Formula & Symmetry & Case & Theory & Computed minimum direct band gap [eV] & measured \\
\hline
Zr$_{2}$SSe$_{3}$ & P$\bar{3}$m1, no. 164 & - & HSE06@PBE & 1.890 & - \\
PbCd$_{4}$Se$_{5}$ & Imm2, no. 44 & +1.5% biaxial strain parallel to (010) & HSE06@PBE & 1.869 & - \\
Zn$_{3}$HgS$_{2}$Se$_{2}$ & Pmm2, no. 25 & at the lattice parameters of Cd$_{3}$HgS$_{2}$Se$_{2}$ & HSE06@PBE & 0.957 & - \\
WSTe & R3m & - & GW (G0W0 from PBE) & 2.030 & - \\
Sn$_{2}$TiSiO$_{8}$ & Cmm2, no. 35 & - & r²SCAN & 2.482 & - \\
BaSrTi2O6 & P4/mmm & - & PBE0 & 4.093 & BaSrTi2O6 (alloy, Pm-3m): smallest direct gap 3.96 eV (film, optical transmittance) \\
MgO & P63/mmc & - & PBE & 2.879 & MgO (Fm-3m): band gap 7.6 eV \\
Ga$_{3}$PAs$_{2}$ & P3m1, no. 156 & -0.75% biaxial strain parallel to (0001) & PBE & 0.583 & - \\